Simulation summary

At the DFT-HSE06 level, ZrNbSn2Sb2 [No. 99] shows an incompressibility of 108 GPa.
At the DD-r²SCANH level, Cs2RbGaF6 [No. 12] shows a calculated electronic band gap of 11.88 eV.
According to DFT-HSE06, Cs3RbTe2 [No. 115] (+1.5% (001) biaxial strain, out-of-plane dimension fixed) (remark: without LO-TO splitting) has a top zone-centre optical mode of 73 1/cm.
According to vdW-DF2, Sr2LaFeO6 [No. 225] (remark: not the ground state) has an E_f of -2.72 eV per atom.
At the HISS+SOC level, MgTa2O6 [No. 12] shows a calculated minimum vertical band gap of 7.049 eV. Experiment gives MgTa2O6 (P42/mnm) an optical gap of 4.28 eV (at an unstated temperature, from the absorption edge in transmission, on a single crystal).
At the DFT-PBEsol level, Y2Ag3 [No. 139] shows an E_f of -0.33 eV per atom.
At the DFT-r2SCAN level, MgMnCo2 [No. 123] ((001) in-plane biaxial strain of -0.75%) shows a lowest zone-center optical phonon frequency (negative if imaginary) of 193.4 1/cm.
At the DFT-PBEsol level, Ag4CdN2 [R-3m] shows a calculated electronic band gap of 0.00 eV.
At the DFT-HSE06 level, KAuTe2 [No. 127] shows a calculated electronic band gap of 1.33 eV.
According to DFT-r2SCAN, BeCdZn2S4 [No. 160] ((0001) in-plane biaxial strain of +3%) has a length of lattice vector a of 3.901 Å, a lattice constant c of 37.20 Å, a density of 3.865 g/cc, a mean distance to the closest neighbouring atom of 2.288 Å, a shortest S–neighbor distance in the first coordination shell of 2.075 Å and a longest S–neighbour distance in the first coordination sphere of 2.519 Å.
According to SevenNet-0 (machine-learned potential), BeZnGeSiAs4 [No. 82] has an incompressibility of 63 GPa.
At the DFT-r2SCAN level, TiRh5 [No. 65] shows a lowest zone-center optical phonon frequency (negative if imaginary) of 135.5 1/cm.
According to DFT-r2SCAN, AlB2N3 [No. 119] ((001) in-plane biaxial strain of +0.5%) has an elastic strain energy of 0.614 meV per atom and a mean in-plane normal stress in the tension-positive convention of 3.120 GPa.
At the DFT-r2SCAN level, Ti4C5 [No. 87] shows a density of 4.147 g/cc, a mean distance to the closest neighbouring atom of 2.106 Å, a length of lattice vector a of 6.911 Å, a lattice constant c of 4.217 Å and an average first-shell bond length around the C site of 2.143 Å.
At the AM05 level, Mg2AgZn3 [No. 166] shows an average DOS within approximately ±0.2 eV of the Fermi level of 0.273 states/eV per atom.
According to DFT-HSE06, LaTiO [No. 129] (remark: without LO-TO splitting) has a top zone-centre optical mode of 388 1/cm.